Computed values

With HSE06, we obtain for SrBe2N2 in I4/mcm, #140 a computed smallest valence-to-conduction band separation at the same k-point of 3.18 eV. With HSE06, we obtain for Ca2LaTaO6 in Pc, #7 a computed smallest valence-to-conduction band separation at the same k-point of 5.92 eV and a computed Eg^SOC of 5.73 eV. Calculations on CuAl3P2Se2 in P-4m2, #115 with HSE06 yield a computed smallest valence-to-conduction band separation at the same k-point of 1.89 eV. Calculations on BeSiAsP in I212121, #24 with HSE06 yield a computed smallest valence-to-conduction band separation at the same k-point of 1.72 eV and a computed Eg^SOC of 1.46 eV. Calculations on Fe8O9 in P1 with HSE06 yield a computed smallest valence-to-conduction band separation at the same k-point of 1.67 eV, a calculated density of 5.63 g/cm3 and an E_compound − E_competing phases of 49 meV atom⁻¹. Calculations on Cs2LiGaF6 in P-3m1, #164 with HSE06 yield a computed smallest valence-to-conduction band separation at the same k-point of 8.81 eV. Calculations on Rb2AlH5 in Pnma, #62 with HSE06 yield a computed smallest valence-to-conduction band separation at the same k-point of 4.28 eV. Calculations on KInSe2 in Fdd2, #43 with HSE06 yield a computed smallest valence-to-conduction band separation at the same k-point of 2.41 eV and a calculated density of 3.92 g/cm3. Experimentally, KInSe2 (C2/c) has a band gap of 2.71 eV (film, UV/visible spectroscopy). With HSE06, we obtain for SrCa3O4 in Pm-3m, #221 a computed smallest valence-to-conduction band separation at the same k-point of 5.02 eV and a computed Eg^SOC of 4.98 eV. Calculations on delafossite CuAlO2 in R-3m, #166 with HSE06 yield a computed smallest valence-to-conduction band separation at the same k-point of 3.98 eV. With HSE06, we obtain for La6WO12 in R-3, #148 a computed smallest valence-to-conduction band separation at the same k-point of 4.75 eV, a calculated density of 6.64 g/cm3 and an E_compound − E_competing phases of -7 meV atom⁻¹. Calculations on HfWO4 in Cmmm, #65 with HSE06 yield a computed smallest valence-to-conduction band separation at the same k-point of 0.73 eV.